Computed values

Within HSE06 on r²SCAN geometries, an In atom (neighbours O at 2.09, 2.10, 2.11, 2.18 and 2.30 Å; nearest metal Ga at 2.99 Å; 5.13 Å from the defect) at an O vacancy (charge +1; the missing O was bonded to 1 In, 2 Ga and 1 Zn; nearest metals Ga at 2.0 Å, In at 2.4 Å, Ga at 2.5 Å, Ga at 2.8 Å and Zn at 2.9 Å) in InGaZnO4 in the amorphous state (remark: a learned potential made the glass; it may ionize in a larger cell; this form is never the stable one in HSE06) is found to have a net s spin on the atom (in its PAW sphere) of 0.006 electrons, a net p spin on the atom (in its PAW sphere) of 0.004 electrons and a net d spin on the atom (in its PAW sphere) of 0.002 electrons.
Within LC-ωPBE-D3(BJ)/SMD//B3LYP-D4, the cleavage of the Ge–Si bond by aqueous OH⁻ in the GeH(GeH3)(SiH3)-SiH3 cluster model of SiGe (3 further explicit waters, etchant at 1 mol/L, direct path with no adduct) (remark: this method missed its lab check; no saddle was found, so a constrained structure stands in for it) is found to have a Gibbs energy of the first transition state relative to the separated reactants (Ge-O forms, Ge-Si breaks and H transfer, 25 °C) of 143.0 kJ/mol.
the elementary step HCOOH* → CHOH* + O* on F-covered Ir(111) with 11.6 preadsorbed F atoms per nm² (1.03 nm² cell) was studied in RPBE//rev-vdW-DF2 (remark: not checked against measurements), where its reaction energy (each species adsorbed separately) equals 0.61 eV.
Within r²SCAN+rVV10, the etch step *TiCl2 + *Cl → TiCl3(g) (the Ti is an adatom, and takes Cl from the terrace) on Ti(0001) at a terrace loading of 0.8 Cl/nm² (1.19 nm² cell) (remark: not checked against measurements; other bonds change too; r2SCAN+rVV10's magnetism here may be an artefact) is found to have an activation barrier of 0.28 eV and a reverse barrier (from the adsorbed products) of 0.17 eV.
Ca-doped polar orthorhombic ZrO2 (Pca2₁) with Ca on 3.12% of cation sites and charge-compensating vacancies on 1.56% of O sites ((111) film at 0% biaxial strain, one quasi-random Zr31CaO63 cell) was studied in LDA (remark: not checked against measurements), where its mean static permittivity (at fixed strain) equals 24.7, its static permittivity normal to the film (at fixed strain) equals 25.2, its mean optical permittivity equals 5.42, its static permittivity along the long axis a (at fixed strain) equals 21.1, its static permittivity along b (at fixed strain) equals 26.2 and its static permittivity along the polar axis c (at fixed strain) equals 26.9.
Within GGA-PBEsol, the (210) face of W in Im-3m, cubic (unreconstructed, vicinal to (110)) (remark: not checked against measurements) is found to have a work function of 4.39 eV. Experiment gives it a work function of 4.38 eV ((210) face).
Within HSE06 on r²SCAN geometries, an O atom (bonded to 1 In and 3 Zn; 3.16 Å from the defect) at interstitial H (charge -1; as a hydroxyl; nearest metals In at 2.5 Å, Zn at 2.7 Å, In at 2.7 Å, In at 2.8 Å and In at 3.1 Å) in amorphous In-Ga-Zn oxide (In:Ga:Zn = 3:1:1) (remark: such values missed their lab check; a learned potential made the glass; it may ionize in a larger cell; metals trap two of the electrons, and in HSE06 such forms are almost never as stable as charge +1; includes a lasting rearrangement of the glass) is found to have a quadrupole coupling C_Q of ¹⁷O of -3.45 MHz.
An O atom (bonded to 1 In, 1 Ga and 1 Zn; 3.44 Å from the defect) at an O vacancy holding two H (charge +2; as one H on metal and a hydroxyl; the missing O was bonded to 2 Ga and 1 Zn; nearest metals Ga at 1.8 Å, Ga at 1.9 Å, Zn at 2.1 Å, Ga at 2.5 Å and Ga at 3.7 Å) in amorphous multicomponent oxide with In, Ga and Zn cations in a mole ratio of 2:1:1 was studied in HSE06 on r²SCAN geometries (remark: such values missed their lab check; a learned potential made the glass), where its quadrupole coupling C_Q of ¹⁷O equals 4.77 MHz.